Calculations on Ba2YInSe5 (Cmc2_1, orthorhombic) with MACE-MPA-0 (machine-learned potential) yield a formation enthalpy of -1.64 eV atom⁻¹.
Calculations on ideal beta-cristobalite GeO2 (Fd-3m) with GGA-PBE (remark: doubtful) yield a computed minimum direct band gap of 2.577 eV. Measurements on GeO2 (rutile, P42/mnm) find a band gap of 4.68 eV.
With GGA-PBE, we obtain for InAlO3 (R3c) (on the lattice of InGaO3) (remark: without LO-TO splitting) a highest Γ-point phonon frequency of 584 cm-1.
Calculations on Cr2Fe2Ni (Fmm2, orthorhombic) with PET-OMat-S (machine-learned potential) (remark: without LO-TO splitting) yield a highest Γ-point phonon frequency of 313 cm-1.
With r²SCAN, we obtain for Ca5OSe4 (I4/mmm, tetragonal) (at 8 GPa) a computed E_g of 1.86 eV.
Calculations on MgSnO2 (P4mm, tetragonal) with HSE06+D3(BJ) yield a computed E_g of 2.27 eV.
With GGA-PBE, we obtain for rock-salt VN (Fm-3m) a density of electronic states g(E) within roughly 0.2 eV on either side of the Fermi level of 0.874 states/eV per atom.
Calculations on VMoS2Te2 (P-6m2, hexagonal) (on the lattice of WMoS2Te2) with PBE+D3(BJ) yield a mean distance to the closest neighbouring atom of 2.548 angstrom and an average of the 6 shortest interatomic distances from the V site of 2.394 angstrom.
Calculations on TiZrCrN3 (I4mm, tetragonal) with AM05 yield a density of electronic states g(E) within roughly 0.2 eV on either side of the Fermi level of 0.400 states/eV per atom, a spin polarization near E_F of 1.56 % and a maximum atom-resolved spin moment of 2.468 μB.
With GGA-PBEsol, we obtain for LaZn (Pm-3m, cubic) a bulk modulus B of 53 GPa.
With GGA-PBEsol, we obtain for fluorite CdF2 (Fm-3m, cubic) a computed minimum direct band gap of 3.357 eV. As measured, it has a smallest direct gap of 8.4 eV.
Calculations on Na4Au3 (Cmmm) with MACE-MPA-0 (machine-learned potential) yield a cell volume per atom of 22.2 Å³ per atom.
Calculations on CoPdPt (I4mm) with EAM (force field) (remark: without LO-TO splitting) yield a highest Γ-point phonon frequency of 243 cm-1.
With GGA-PBEsol, we obtain for BaSrRuSnO6 (I-4, tetragonal) (remark: doubtful: it includes the strain energy of another functional's geometry) a formation enthalpy of -2.03 eV atom⁻¹.
Calculations on ordered Sn0.25Ge0.5Si0.25O2 (Pmmm, orthorhombic) (+2% uniaxial strain along [010]) with GGA-PBEsol yield a computed E_g of 1.02 eV.
Calculations on In2GaP3 (I-4m2, tetragonal) with PET-MAD-S 1.6 (machine-learned potential) yield a shear modulus (VRH average) of 37.25 GPa, an aggregate Young's modulus Y (VRH) of 94.65 GPa, an elastic stiffness coefficient c11 of 124.8 GPa, an elastic stiffness coefficient c12 of 27.41 GPa, an elastic stiffness coefficient c13 of 52.59 GPa and an elastic stiffness coefficient c33 of 104.2 GPa.
With HSE06@PBE, we obtain for RbAgBi2O4 (C2, monoclinic) (on the lattice of RbKBi2O4) a computed E_g of 2.40 eV.
With r²SCAN, we obtain for SrPbNb2O6 (P4/mmm, tetragonal) a formation enthalpy of -2.63 eV atom⁻¹.
With GGA-PBE, we obtain for Pb2BiNbO6 (P4/mmm, tetragonal) an electronic density of states at the Fermi level N(E_F) of 0.188 states/eV per atom.
Calculations on ordered CaSe0.5Te0.5 (R-3m, rhombohedral) (-3% biaxial strain in the (10-10) plane, other dimensions held) with GLLB-SC yield a computed E_g of 2.87 eV.
With GGA-PBE, we obtain for FeCoZnSi (F-43m, cubic) (at 3 GPa) a cell length a of 5.748 angstrom, a theoretical density of 7.284 g/cc, a mean distance to the closest neighbouring atom of 2.489 angstrom, a d_min(Co–first shell) of 2.489 angstrom, a distance from cobalt to the furthest atom in its first coordination sphere of 2.489 angstrom and a volumetric strain of -1.956 %.
With DFT-LDA, we obtain for WVS2Te2 (P3m1, trigonal) (+3% biaxial strain in the (0001) plane) (remark: doubtful: it includes the strain energy of another functional's geometry) a strain energy E_s of 30.61 meV per atom.
Calculations on ordered Ba0.5Sr0.5Hf0.5Ti0.5O3 (Cm, monoclinic) (+2% uniaxial strain along [001]) with r²SCAN yield a cell length a of 9.939 angstrom, a b-axis length of 5.688 angstrom, a c lattice constant of 5.834 angstrom, a theoretical density of 6.805 g/cc, a mean distance to the closest neighbouring atom of 2.154 angstrom and a d_min(Ba–first shell) of 2.826 angstrom.
With r²SCAN, we obtain for HgRuP2 (R3m, rhombohedral) (at 3 GPa) a cell length a of 3.802 angstrom, a c lattice constant of 19.27 angstrom, a theoretical density of 7.510 g/cc, a mean distance to the closest neighbouring atom of 2.275 angstrom, a d_min(Hg–first shell) of 2.484 angstrom and a distance from mercury to the furthest atom in its first coordination sphere of 2.541 angstrom.